GGA-PBE run on UTeSe (P4/nmm) finished: net magnetization = 1.0 Bohr magnetons per atom [measured: UTeSe (Pnma): saturation moment per atom = 0.54 μB (magnetisation)]